Simulation summary

| Compound | Symmetry | Functional | Result | experiment |
|---|---|---|---|---|
| NbHf2VO8 | C222 | DFT-PBEsol | volumetric mass density 6.739 g/cm³; mean nearest-neighbour distance 1.994 Å; unit cell dimension a 5.539 Å; unit-cell parameter b 10.10 Å; length of lattice vector c 5.537 Å; average distance from Hf to its 6 nearest neighbors 2.060 Å | - |
| Ba2Ca2LiMg3Zn4 | Pm | DFT-PBE | volumetric mass density 3.656 g/cm³; mean nearest-neighbour distance 3.064 Å; unit cell dimension a 6.018 Å; unit-cell parameter b 9.719 Å; length of lattice vector c 6.158 Å; lattice parameter β (conventional cell) 118.6 degrees | - |
| In4Se3S | Pm-3m | DFT (r2SCAN) | volumetric mass density 6.149 g/cm³; mean nearest-neighbour distance 2.908 Å; unit cell dimension a 5.815 Å; average distance from Se to its 6 nearest neighbors 2.908 Å; average distance from S to its 6 nearest neighbors 2.908 Å | - |
| SiGe5P8 | Pm | DFT-PBE | volumetric mass density 3.180 g/cm³; mean nearest-neighbour distance 2.342 Å; unit cell dimension a 9.973 Å; unit-cell parameter b 3.847 Å; length of lattice vector c 9.997 Å; lattice parameter β (conventional cell) 119.6 degrees | - |
| Si3C2Sn | Cm | DFT (r2SCAN) | volumetric mass density 3.920 g/cm³; mean nearest-neighbour distance 1.968 Å; unit cell dimension a 17.95 Å; unit-cell parameter b 3.541 Å; length of lattice vector c 6.315 Å; lattice parameter β (conventional cell) 106.6 degrees | - |
| Li4Mg8Ga3Ag | Pm-3m | DFT-PBE | volumetric mass density 3.007 g/cm³; mean nearest-neighbour distance 2.869 Å; unit cell dimension a 6.677 Å; average distance from Ag to its 8 nearest neighbors 2.846 Å; average distance from Ga to its 8 nearest neighbors 2.907 Å | - |
| InAl5 | C2/m | DFT-PBE | volumetric mass density 3.772 g/cm³; mean nearest-neighbour distance 2.884 Å; average distance from In to its 12 nearest neighbors 2.976 Å | - |
| Cd3HgSe2S2 | Pm | DFT-PBE | volumetric mass density 5.638 g/cm³; mean nearest-neighbour distance 2.601 Å; unit cell dimension a 7.009 Å; unit-cell parameter b 4.293 Å; length of lattice vector c 7.439 Å; lattice parameter β (conventional cell) 90.02 degrees | - |
| NaLiNb2O6 | R3m | DFT-PBEsol | volumetric mass density 4.199 g/cm³; mean nearest-neighbour distance 1.956 Å; unit cell dimension a 5.539 Å; length of lattice vector c 13.92 Å; average distance from Na to its 3 nearest neighbors 2.499 Å; average distance from Li to its 3 nearest neighbors 2.035 Å | - |
| In2Ga3AlAs3P3 | P1 | DFT-PBE | volumetric mass density 4.523 g/cm³; mean nearest-neighbour distance 2.448 Å; unit cell dimension a 5.770 Å; unit-cell parameter b 5.785 Å; length of lattice vector c 9.090 Å; average distance from As to its 4 nearest neighbors 2.539 Å | - |
| ScGaO3 | C2/m | DFT-PBE | volumetric mass density 4.433 g/cm³; mean nearest-neighbour distance 1.909 Å; unit cell dimension a 12.97 Å; unit-cell parameter b 3.198 Å; length of lattice vector c 6.013 Å; lattice parameter β (conventional cell) 102.4 degrees | - |
| kappa-Fe3AlC | Pm-3m | DFT-PBEsol | volumetric mass density 6.816 g/cm³ | - |
| NaSc3HgAs4 | P-43m | DFT-PBE | volumetric mass density 4.397 g/cm³; mean nearest-neighbour distance 2.711 Å; unit cell dimension a 6.287 Å; average distance from As to its 5 nearest neighbors 2.718 Å | - |
| Zr5Be | R32 | DFT-PBE | volumetric mass density 6.091 g/cm³; mean nearest-neighbour distance 2.995 Å; unit cell dimension a 5.499 Å; length of lattice vector c 14.53 Å; average distance from Be to its 12 nearest neighbors 3.070 Å; average distance from Zr to its 12 nearest neighbors 3.135 Å | - |
| rubidium hexaiodostannate | Fm-3m | DFT-PBEsol | volumetric mass density 4.640 g/cm³; mean nearest-neighbour distance 3.130 Å; unit cell dimension a 11.46 Å; average distance from Rb to its 12 nearest neighbors 4.051 Å | a = 11.6 Å (K2PtCl6 type) |
| Fe2MoNi2 | C2/m | DFT-PBE | volumetric mass density 8.869 g/cm³; mean nearest-neighbour distance 2.444 Å; unit cell dimension a 11.70 Å; unit-cell parameter b 4.199 Å; length of lattice vector c 2.519 Å; lattice parameter β (conventional cell) 100.5 degrees | - |
| Y3BiCl12 | Im-3m | DFT (r2SCAN) | volumetric mass density 2.516 g/cm³; mean nearest-neighbour distance 2.630 Å; unit cell dimension a 10.60 Å; average distance from Bi to its 6 nearest neighbors 2.687 Å; average distance from Y to its 6 nearest neighbors 2.636 Å | - |
| Bi4Sb4TeSe11 | Pm | PBE+D3(BJ) | volumetric mass density 6.964 g/cm³; mean nearest-neighbour distance 2.872 Å; unit cell dimension a 7.111 Å; unit-cell parameter b 4.104 Å; length of lattice vector c 19.10 Å; lattice parameter β (conventional cell) 97.18 degrees | - |
| MgMn6Ge6 | P6/mmm | DFT (r2SCAN) | volumetric mass density 7.051 g/cm³; mean nearest-neighbour distance 2.550 Å; unit cell dimension a 5.148 Å; length of lattice vector c 8.101 Å; average distance from Ge to its 6 nearest neighbors 2.563 Å | a = 5.203, c = 8.091 Å (X-ray powder diffraction) |
| SnSiO4 | C2221 | DFT-PBEsol | volumetric mass density 3.592 g/cm³; mean nearest-neighbour distance 1.688 Å; unit cell dimension a 7.209 Å; unit-cell parameter b 7.233 Å; length of lattice vector c 7.475 Å; average distance from Sn to its 4 nearest neighbors 1.945 Å | - |
| LaYSc2O6 | I-42m | DFT-PBEsol | volumetric mass density 5.471 g/cm³; mean nearest-neighbour distance 2.117 Å; unit cell dimension a 5.597 Å; length of lattice vector c 8.017 Å; average distance from Sc to its 6 nearest neighbors 2.057 Å | - |
| Li2Zn2AsP | P-4m2 | DFT (LDA) | volumetric mass density 4.494 g/cm³; mean nearest-neighbour distance 2.452 Å; average distance from P to its 8 nearest neighbors 2.447 Å; average distance from As to its 8 nearest neighbors 2.489 Å | - |
| Bi4Se4IBr3 | Pm | DFT (r2SCAN) | volumetric mass density 6.420 g/cm³; mean nearest-neighbour distance 2.851 Å; unit cell dimension a 8.470 Å; unit-cell parameter b 4.163 Å; length of lattice vector c 11.14 Å; lattice parameter β (conventional cell) 90.87 degrees | - |
| ZnCd2Sb2P4 | P-42m | DFT-PBE | volumetric mass density 4.672 g/cm³; mean nearest-neighbour distance 2.610 Å; unit cell dimension a 6.239 Å; length of lattice vector c 6.005 Å; average distance from Zn to its 4 nearest neighbors 2.538 Å; average distance from Cd to its 4 nearest neighbors 2.728 Å | - |
| IrRuO4 | Cmmm | DFT-PBE | volumetric mass density 9.153 g/cm³; mean nearest-neighbour distance 1.969 Å; unit cell dimension a 6.403 Å; unit-cell parameter b 6.407 Å; length of lattice vector c 3.160 Å; average distance from Ru to its 6 nearest neighbors 1.985 Å | - |
| FeCu | P4/mmm | DFT-PBEsol | volumetric mass density 8.775 g/cm³; average distance from Cu to its 12 nearest neighbors 2.521 Å; average distance from Fe to its 12 nearest neighbors 2.521 Å | - |
| AuAsO3 | C2/c | DFT-PBE | volumetric mass density 4.925 g/cm³; mean nearest-neighbour distance 1.768 Å; unit cell dimension a 12.59 Å; unit-cell parameter b 14.20 Å; length of lattice vector c 4.863 Å; lattice parameter β (conventional cell) 97.14 degrees | - |
| CoNiH2 | P4/mmm | DFT-PBEsol | volumetric mass density 8.044 g/cm³; mean nearest-neighbour distance 1.827 Å; average distance from Ni to its 6 nearest neighbors 1.835 Å; average distance from Co to its 6 nearest neighbors 1.835 Å | - |
| Si2GeC | P-4m2 | DFT-PBE | volumetric mass density 3.821 g/cm³; mean nearest-neighbour distance 2.080 Å; average distance from C to its 4 nearest neighbors 1.998 Å; average distance from Ge to its 4 nearest neighbors 2.327 Å | - |
| Li7AgAuN3 | R3m | DFT-PBE | volumetric mass density 4.640 g/cm³; mean nearest-neighbour distance 2.052 Å; unit cell dimension a 6.354 Å; length of lattice vector c 12.14 Å; average distance from Ag to its 2 nearest neighbors 2.086 Å; average distance from Au to its 2 nearest neighbors 2.077 Å | - |
| Ta3NbO10 | Cm | DFT-PBEsol | volumetric mass density 6.845 g/cm³; mean nearest-neighbour distance 1.930 Å; unit cell dimension a 7.685 Å; unit-cell parameter b 7.721 Å; length of lattice vector c 6.787 Å; lattice parameter β (conventional cell) 106.5 degrees | - |
| HfZr3Si4Se4 | I4mm | DFT-PBEsol | volumetric mass density 6.789 g/cm³; mean nearest-neighbour distance 2.663 Å; unit cell dimension a 5.055 Å; length of lattice vector c 16.86 Å; average distance from Zr to its 9 nearest neighbors 2.801 Å; average distance from Hf to its 9 nearest neighbors 2.794 Å | - |